Within PET-OMAD-S (machine-learned potential), 2H delafossite YCuO₂ is found to have a second-order elastic constant C44 of 37.27 GPa and a Poisson's ratio (Hill) of 0.307.

Within DFT-r2SCAN, delafossite CuRhO₂ ((0001)-plane biaxial strain: +1.6%, cell clamped out of plane) is found to have a calculated VBM–CBM gap of 0.9 eV. Experiment gives CuRhO2 (R-3m) an optical gap of 1.9 eV (roughly, at an unstated temperature, by diffuse reflectance, on a powder).

B₂PSb in R3m, #160 (+3% equibiaxial strain in (0001)) was studied in revPBE+D3(BJ)+SOC, where its elastic strain energy equals 24.29 meV per atom and its mean biaxial stress (tension positive) equals 8.557 GPa.

Within DFT-PBEsol, cubic SrF2 in Fm-3m (-2.4% biaxial strain in the (001) plane) (remark: without LO-TO splitting) is found to have a maximum zone-center phonon frequency (no LO-TO splitting) of 308 1/cm. Measurements on unstrained SrF2 (fluorite, Fm-3m) find a highest zone-centre phonon of 383 cm⁻¹ (300 K).

Within WC, CuIr in P6̄m2, #187 (remark: doubtful) is found to have an average band velocity magnitude at EF of 3.005 10⁵ m/s.

211 MAX phase Ti₂AlC was studied in DFT-PBE, where its N(E) within ~0.2 eV of EF equals 0.353 states/eV per atom.

Within DFT-PBEsol, ordered Hf₀.₅Ti₀.₅N in R3m, #160 (remark: without LO-TO splitting) is found to have a maximum zone-center phonon frequency (no LO-TO splitting) of 553 1/cm.

Within DFT-PBEsol, Heusler LiRhGa₂ is found to have a second-order elastic constant C44 of 86.68 GPa and a Poisson's ratio (Hill) of 0.346.